Simulation summary

Formula, Space group, System, Theory, Remark, Result, experimental value
zinc-blende cadmium selenide, -, -, r2SCAN+rVV10, -, ρ_calc 5.59 g cm⁻³; decomposition energy (negative if stable) -379 meV atom⁻¹; cohesive energy (E_coh) 2.73 eV atom⁻¹, "density 5.74 g/cm³ (zincblende, 300 K); CdSe (P63mc): cohesive energy 484 kJ/mol (heats of formation)"
RuB4 (ruthenium tetraboride), Pmmn, -, DFT-r2SCAN, -, net magnetic moment μ 0.00 μ_B/atom, -
LaCo2GeN, Cmcm, -, r2SCAN+DMFT at 600 K with a fixed double counting, -, magnetic-ion contribution to the states at the poorer edge of the DMFT gap (0 if there is no gap or a wide band sets it) 0.00 %, -
CaMoO3, Pnma, -, r2SCANh, -, enthalpy of formation -2.62 eV atom⁻¹, formation enthalpy -299.4 kcal/mol (298 K)
Sr3Ga2O6 (10-11) surface, R-3, -, DFT-r2SCAN, perhaps lowered by a distortion, surface energy per unit area 1.00 J/m², -
ordered MgTe0.5Se0.5, R3m, -, "diffusion Monte Carlo on cohesion (with LDA's fixed nodes, against r2SCAN+rVV10)", -, ΔE_coh (DMC − DFT) -0.12 eV atom⁻¹, -
karrooite (MgTi2O5), Cmcm, -, DFT-r2SCAN, -, ρ_calc 3.66 g cm⁻³; decomposition energy (negative if stable) -2 meV atom⁻¹; cohesive energy (E_coh) 6.44 eV atom⁻¹, density 3.58 g/cm³
Mg6RuO8, Fm-3m, -, DFT-HSE06, -, computed band gap 2.03 eV, -
La16Ni8O33, I-4, -, DFT-r2SCAN, -, largest atom-resolved magnetic moment 1.53 μ_B; saturation magnetic polarisation Js 0.00 T; absolute spin polarisation at the Fermi level 3 %; min(E_non-FM) − EFM -22 meV per magnetic atom, -
SrLa2Y2O7, Cmcm, -, DFT-HSE06, -, enthalpy of formation -3.41 eV atom⁻¹, -
SrFe2(P2O7)2, P-1, -, r2SCAN+U, -, ρ_calc 3.52 g cm⁻³; decomposition energy (negative if stable) -20 meV atom⁻¹, -
D022 VPt3, -, -, DFT-r2SCAN, -, largest atom-resolved magnetic moment 1.37 μ_B; saturation magnetic polarisation Js 0.00 T; absolute spin polarisation at the Fermi level 0.00 %; min(E_non-FM) − EFM -21.1 meV per magnetic atom, "saturation moment per atom 0.025 μB (4.2 K, high-field magnetization to 150 kOe); VPt3 (phase not stated): ordered moment 1 μB (for V, 1.7 K, atomically ordered)"
SrPt4Ge2, P42/mnm, -, DFT-r2SCAN, -, ρ_calc 13.54 g cm⁻³; decomposition energy (negative if stable) 23 meV atom⁻¹; cohesive energy (E_coh) 5.31 eV atom⁻¹; electronic DOS g(EF) 0.41 per eV per atom, -
Cu2Ga, P63/mmc, -, DFT-r2SCAN, -, enthalpy of formation -0.07 eV atom⁻¹, -
L12 Ni3Pt, -, -, DFT-r2SCAN, -, V/N 11.9 Å3/atom, -
zinc-blende CdS, F-43m, -, G0W0 from r2SCAN, -, "computed Eg,dir − Eg (G0W0, no excitonic effects) 0.00 eV", -
Ba2IrO5, Pnma, temperature: 300, r2SCAN+rVV10, -, 4ph scattering rate Γ_4ph normalised by the total rate for heat-carrying modes at room temperature (BTE with r2SCAN force constants) 9.4 %; thermal-conductivity-weighted median phonon mean free path at room temperature from r2SCAN BTE calculations 18.9 nm, -
Heusler Co2FeGe, Fm-3m, -, DFT-r2SCAN, -, G 103 GPa; Young's modulus 265 GPa, -
Y3C2, P-3m1, -, optB86b-vdW, -, V/N 20.5 Å3/atom, -
Y2Te3 (yttrium(III) telluride), Fddd, -, DFT-r2SCAN, -, G 22 GPa; Young's modulus 54 GPa, -
MnPd5, Cmmm, -, DFT-r2SCAN, -, G 62 GPa; Young's modulus 166 GPa, -
SiTe, R-3m, -, DFT-HSE06, -, computed band gap 0.00 eV, "SiTe (amorphous): optical gap 1.24 eV (mobility edge to mobility edge transition, pump-probe reflectivity)"
Ti6Ge5 (101) surface, Ibam, -, DFT-r2SCAN, -, surface energy per unit area 1.71 J/m², -
InAl2Sb3, Cc, -, r2SCAN+rVV10, -, net magnetic moment μ 0.00 μ_B/atom, -
AgBi5S8, C2/m, -, Slack's formula on r2SCAN's elastic constants, -, lattice thermal conductivity estimated with the Slack equation at room temperature 1.0 W m-1 K-1, -
InBi (indium bismuthide), P4/nmm, -, DFT-r2SCAN, -, ρ_calc 8.50 g cm⁻³; decomposition energy (negative if stable) 59 meV atom⁻¹; cohesive energy (E_coh) 2.37 eV atom⁻¹; electronic DOS g(EF) 0.25 per eV per atom, -
Mn5Co3 (103) surface, P4/mmm, -, DFT-r2SCAN, -, surface energy per unit area 2.20 J/m², -
Ra6Ca7H26, C2/m, -, DFT-HSE06, -, computed band gap 3.46 eV, -
Al2Te2Se, Imm2, -, AFQMC on the volume (with the RPA's size correction), -, AFQMC bulk modulus 27.6 GPa; volume from auxiliary-field quantum Monte Carlo 29.64 Å3/atom; auxiliary-field quantum Monte Carlo correction to the volume -3.3 %, -
ordered Sc0.25Al0.75N, Amm2, -, derived from VASP (r2SCAN) and from the RPA on formation and cohesion (on r2SCAN's orbitals), -, ΔEf(RPA) − ΔEf(DFT) 0.055 eV atom⁻¹, -
Rb2HgSnSe4, I-42m, -, DFT-r2SCAN, -, compression modulus 21 GPa, -
TlGaTe2 (thallium gallium telluride), I4/mcm, -, r2SCAN+rVV10, -, ρ_calc 7.14 g cm⁻³; decomposition energy (negative if stable) -75 meV atom⁻¹; cohesive energy (E_coh) 3.02 eV atom⁻¹, -